HSE12s predicts that ZnNi2Cu3 (space group P6/mmm) has a mean atomic volume of 13.0 Å³/atom.
DFT-r2SCAN gives BaSrCuAs₂ (space group Cmc2₁, #36) (+4.5% shear strain between [001] and [010]) (remark: doubtful: it relaxed to a cell whose proportions differ from the given one's by over 8%; without LO-TO splitting) a top zone-centre optical mode of 228 cm⁻¹.
DFT-r2SCAN predicts that In₄PAsSb₂ (space group Pmm2, #25) (at 3 GPa) (remark: without LO-TO splitting) has a top zone-centre optical mode of 304 cm⁻¹.
DFT-r2SCAN predicts that chalcopyrite AgAlS2 (space group I-42d) (+2% uniaxial strain along [001]) has a mean atomic volume of 21.3 Å³/atom. Experimentally, unstrained AgAlS2 (I-42d) has a volume of 20.80 Å³/atom (diffraction).
DFT-r2SCAN gives MoCoRh5Pb (space group Pmmm) a mean atomic volume of 14.5 Å³/atom.
DFT-HSE06 gives Mg₂LaAg (space group F4̄3m, #216) (remark: doubtful: it includes the strain energy of another functional's geometry) an enthalpy of formation of -0.23 eV atom⁻¹.
r²SCAN-L predicts that bismuth antimonide (space group R3m, #160) has a mean atomic volume of 34.8 Å³/atom.
SevenNet-0 (machine-learned potential) predicts that Ca₃LaFe₄C₄ (space group I4mm, #107) (-1% biaxial strain in the (100) plane) has a mean atomic volume of 16.3 Å³/atom.
rVV10 gives BiAsSe₃ (space group R3m, #160) (at 3 GPa) a mean atomic volume of 25.4 Å³/atom.
DFT-r2SCAN predicts that Na₂MoF₅ (space group P4/mmm, #123) (remark: not the ground state) has a calculated bandgap of 1.53 eV.
DFT-PBEsol predicts that Ca₁₀CuAg (space group I4/mmm, #139) (-2.4% biaxial strain in the (110) plane) has a lowest ω_opt(Γ) (< 0 if imaginary) of 47.57 cm⁻¹.
MS2 gives CsKBrI (space group R3m) an enthalpy of formation of -1.82 eV atom⁻¹.
r²SCAN+rVV10 predicts that Sn₂PtSSe₅ (space group P3m1, #156) (at 2 GPa) has a lowest ω_opt(Γ) (< 0 if imaginary) of 27.73 cm⁻¹.
DFT-PBEsol gives Cs2Au2HfSe3S (space group P1) an electron effective mass m* of 0.24 m_e.
DFT-PBEsol predicts that LuCuGe (space group P63mc) has a mean atomic volume of 17.2 Å³/atom.
r²SCAN+D3(BJ) gives Ba2Nb2O7 (space group C2/m) a static relative permittivity of 8.0.